LAK run on RbClO3 (R3m) finished: a = 6.021 angstrom, c-axis lattice parameter = 7.981 angstrom; vs experiment: a = 6.092, c = 8.173 Å (KBrO3 type)
BEEF-vdW run on CsCu2I3 (Cmcm, no. 63) finished: calculated minimum direct band gap = 2.14 eV
HSE06 with spin-orbit coupling run on stannite Cu2CdSnSe4 (I-42m), on the r2SCAN structure finished: calculated band gap = 0.54 eV; vs experiment: band gap 0.96 eV
PBE run on witherite (BaCO3) (Pnma) finished: calculated minimum direct band gap = 4.47 eV
PBEsol run on CdCl2-type NiCl2 finished: εs = 6.4
vdW-DF2 run on Ca4GdO(BO3)3 (Cm, no. 8) finished: mean atomic volume = 13.2 Å³ per atom; vs experiment: volume 12.49 Å³/atom (diffraction)
HSE06 run on LaFe4Sb12 (Im-3) finished: ΔHf = -0.08 eV per atom
SCAN run on CeRhIn5 (P4/mmm, no. 123) (remark: in its own antiferromagnetic order) finished: magnetic moment = 0.00 Bohr magnetons per atom
BLYP run on RbH2PO4 (I-42d, no. 122) finished: mean atomic volume = 14.2 Å³ per atom; vs experiment: RbH2PO4 (Fdd2): volume 13.04 Å³/atom (diffraction)
PBE+D3 run on NbFeSb (F-43m) finished: longitudinal velocity of sound = 5.83 km/s, speed of sound (shear) = 3.17 km/s, ΘD = 407 K; vs experiment: Debye temperature 375 K (polycrystal, calorimetric, C/T vs T² fit below 11 K)
HSE06 run on perovskite LaScO3, on the r2SCAN structure finished: calculated band gap = 5.83 eV; vs experiment: band gap 6.0 eV (onset of optical conductivity)
BEEF-vdW run on infinite-layer LaNiO2 finished: a = 4.003 angstrom, c-axis lattice parameter = 3.385 angstrom; vs experiment: a = 3.958, c = 3.363 Å (infinite-layer tetragonal, 300 K, powder XRD)
r2SCAN+rVV10 run on HfAu2 (I4/mmm) finished: a = 3.534 angstrom, c-axis lattice parameter = 8.696 angstrom; vs experiment: a = 3.52 Å (MoSi2 type)
LDA run on scheelite-type EuWO4 finished: spin moment at the Eu site = 6.47 μ_B, spin moment at the W site = 0.00 μ_B
r2SCAN+rVV10 run on AlB2-type TiB2 (P6/mmm) finished: bulk modulus = 264 GPa; vs experiment: bulk modulus 244 GPa
optB88-vdW run on CdSiP2 (I-42d) (remark: without LO-TO splitting) finished: highest phonon wavenumber at q = 0 (without LO–TO splitting) = 457 1/cm